DFT results

PBEsol run on Ga2AlBN4 (space group P-42m), +1.5% biaxial strain in the (001) plane, other dimensions held finished: computed smallest valence-to-conduction band gap at the same k-point = 2.718 eV
r2SCAN run on KLuTe2 (space group R-3m) finished: lowest zone-center optical phonon frequency (negative if imaginary) = 87.29 1/cm, mean clamped-ion dielectric constant = 5.911, orientationally averaged refractive index in the long-wavelength limit = 2.431, refractive index difference n_e − n_o = -0.390
evGW0@r²SCAN run on GaIn2N5Y2 (space group R-3m), -2.25% (10-10) biaxial strain, out-of-plane dimension fixed finished: computed smallest valence-to-conduction band gap at the same k-point = 2.489 eV
optB86b-vdW run on BaNi2Si2 (space group C2/m) finished: V/N = 19.4 Å^3/atom [experiment: BaNi2Si2 (Cmcm): volume 19.70 Å³/atom (diffraction)]
HSE06 run on BiCsF6Zn (space group P312) finished: V/N = 21.4 Å^3/atom
r²SCAN+rVV10 run on Pt4S5Te3 (space group P3m1) finished: calculated density = 8.320 g/cc, nearest-neighbor distance averaged over all atoms = 2.501 Å, unit-cell parameter a = 3.687 Å, unit-cell parameter c = 22.44 Å, mean radius of the first coordination shell around the platinum site = 2.494 Å
HSE06 run on In2Al3GaAs4P2 (space group Cm), at 3 GPa (remark: without LO-TO splitting) finished: highest Γ-point phonon frequency = 410 1/cm
PBEsol run on BiBr6K2Li (space group R-3), lattice fixed to that of LiK2BiCl6 finished: nearest-neighbor distance averaged over all atoms = 2.654 Å, avg. NN distance at the Br site (2 neighbors) = 2.649 Å
PBEsol run on Au4InSn3 (space group Pmm2) finished: N(E) within ~0.2 eV of E_F = 0.326 states/eV per atom
r2SCAN run on GaIn3P4 (space group P-4m2) (remark: without LO-TO splitting) finished: highest Γ-point phonon frequency = 349 1/cm
r2SCAN run on MgBe7S5Se3 (space group P3m1) finished: V/N = 16.4 Å^3/atom
PBEsol run on AgBrI5Na2Y (space group P1) finished: average distance from Br to the nearest atom = 2.715 Å
WC run on Hf2N3Y (space group P-3m1), under uniaxial strain of +2% in the [0001] direction, other dimensions fixed finished: N(E) within ~0.2 eV of E_F = 0.264 states/eV per atom
rVV10 run on SeTeW (space group C2/m), -2% (100) biaxial strain finished: N(E) within ~0.2 eV of E_F = 0.280 states/eV per atom, strain energy per atom = 11.06 meV atom⁻¹, average in-plane stress (tensile positive) = -3.579 GPa
PBEsol run on NaIn2GaI4 (space group P2/m), -0.75% uniaxial strain along [001] (remark: without LO-TO splitting) finished: highest Γ-point phonon frequency = 130 1/cm
PBEsol run on As2O6S (space group C2/c) (remark: without LO-TO splitting) finished: highest Γ-point phonon frequency = 1209 1/cm